1. tetragonal Rb2O8IBr (No. 119): DFT-HSE06 calculated lowest direct bandgap 4.706 eV
2. lanthanum zirconium oxide (C2/m), ε<sub>biax</sub> = +1.5% in the (001) plane: DFT-PBEsol volume per atom 18.1 Å³ per atom; vs expt.: unstrained La2Zr2O7 (Fd-3m): volume 14.35 Å³/atom (diffraction)
3. tetrabromomethane (I-42m), at a pressure of 1 GPa: rVV10 m<sub>e</sub>* 0.99 mₑ
4. Cs<sub>2</sub>NaYbI<sub>6</sub> (cesium sodium ytterbium iodide) (Fm-3m): HSE06+BSE E<sub>B</sub> of the lowest-lying direct exciton 1.033 eV, n at 589 nm including e–h interaction 2.146
5. HfTaAl (P63/mmc), on the lattice of HfZrAl: DFT-PBEsol Hill-averaged shear modulus G<sub>H</sub> 56.87 GPa, Young's modulus (Voigt–Reuss–Hill average) 144.1 GPa, c<sub>11</sub> 192.5 GPa, c<sub>12</sub> 94.75 GPa, c<sub>13</sub> 34.32 GPa, c<sub>33</sub> 216.9 GPa
6. intermetallic Pd<sub>3</sub>Cd (Pm-3m): WC (remark: doubtful) average Fermi velocity 3.436 10⁵ m/s
7. C<sub>2</sub>PbSeTi<sub>4</sub> (P-6m2): DFT-HSE06 calculated electronic band gap 0.00 eV
8. Li2PtH6 (Fm-3m): DFT-PBEsol Hill-averaged shear modulus G<sub>H</sub> 27.10 GPa, Young's modulus (Voigt–Reuss–Hill average) 64.77 GPa, c<sub>11</sub> 65.17 GPa, c<sub>12</sub> 20.51 GPa, c<sub>44</sub> 30.84 GPa